DFT results

Calculations on Ca₄₇Sc₂Al₁₇ [P1] with r²SCAN yield an average volume per atom of 32 Å³/atom. Calculations on CdGa₂₄PbAs₂₆ [R3] with r2SCANh yield an average volume per atom of 23 Å³/atom. With r²SCAN, we obtain for Ba₃Si₄Te [I4/mcm] an average volume per atom of 33 Å³/atom. Calculations on CaNi2O4 [Pbcm] with HSE yield an average volume per atom of 10 Å³/atom. With r²SCAN, we obtain for Sc₂Zr₂Tl₄C₃ [P3̄m1] an average volume per atom of 20 Å³/atom. With HSE, we obtain for Zr₂N₂Se [P3̄m1] an average volume per atom of 15 Å³/atom. With r²SCAN, we obtain for CaNiZn₂ [Cmcm] an average volume per atom of 18 Å³/atom. With r2SCAN+rVV10, we obtain for CaSb₂O₄ [P4₂/mbc] an average volume per atom of 18 Å³/atom. With r2SCAN+rVV10, we obtain for CdBe₄Te₅ [Pmn2₁] an average volume per atom of 24 Å³/atom. With HSEsol, we obtain for Cu₂Ga₂W₃MoO₁₆ [P1] an average volume per atom of 11 Å³/atom. Calculations on B-V2O5 [C2/c] with r2SCAN+rVV10 yield an average volume per atom of 10 Å³/atom. Experiment gives V2O5 (Pmmn) a volume of 12.65 Å³/atom (diffraction). Calculations on La₃RhO₇ [Cmcm] with r²SCAN yield an average volume per atom of 14 Å³/atom. Calculations on TlLu7Ge4O20 [Pc] with r²SCAN yield an average volume per atom of 14 Å³/atom. Calculations on Ra₃Si₂Te₂ [P2/c] with r2SCANh yield an average volume per atom of 44 Å³/atom. With HSE06+D3, we obtain for anti-CdCl2-type Cs₂O an average volume per atom of 31 Å³/atom. In experiments on Cs2O (R-3m), the volume is 33.10 Å³/atom (diffraction). Calculations on La₃Cu₃Bi₄ [I4̄3d] with r2SCAN+rVV10 yield an average volume per atom of 25 Å³/atom. Calculations on Hf₄NbC₄N [Imm2] with r²SCAN yield an average volume per atom of 12 Å³/atom. Calculations on HgMo₂O₇ [Cmc2₁] with r2SCAN+D4 yield an average volume per atom of 13 Å³/atom. With r²SCAN, we obtain for Mg₂Hf₅N₈ [C2/m] an average volume per atom of 12 Å³/atom. Calculations on LaBiMg₆O₉ [P2₁/m] with r²SCAN yield an average volume per atom of 12 Å³/atom. With r²SCAN, we obtain for Y₅Sn₃ [P6₃/mcm] an average volume per atom of 29 Å³/atom. In experiments on it, the volume is 28.03 Å³/atom (diffraction). With r²SCAN, we obtain for Zr₆Ni₁₅Si₇ [R3m] (without spin polarization) an average volume per atom of 13 Å³/atom. With r2SCAN+rVV10, we obtain for HfTi₃C₄ [Pm3̄m] an average volume per atom of 11 Å³/atom. Calculations on Na₃TaSe₄ [I4̄3m] with r2SCAN+rVV10 yield an average volume per atom of 25 Å³/atom. With r2SCAN+D4, we obtain for GeF₂ [P2₁2₁2₁] an average volume per atom of 16 Å³/atom. Measurements on GeF2 (P212121) find a volume of 16.73 Å³/atom (diffraction). With GGA-PBEsol, we obtain for LiLaPd₆B [F4̄3m] an average volume per atom of 15 Å³/atom. Calculations on GdBi₂₃Cu₈O₄₈ [C2] with r2SCAN+U yield an average volume per atom of 15 Å³/atom. Calculations on W₈O₂₅ [P4̄] with r²SCAN yield an average volume per atom of 16 Å³/atom. Calculations on Mg5MnO6 [C2/m] with r2SCAN+U yield an average volume per atom of 10 Å³/atom. Calculations on Nb2MoIn [I4/mmm] with r²SCAN yield an average volume per atom of 19 Å³/atom. With r²SCAN, we obtain for Na₇O₂(PO₄) [P2₁] an average volume per atom of 13 Å³/atom. Calculations on Y2Co2BeSi [C2/m] with r²SCAN yield an average volume per atom of 16 Å³/atom.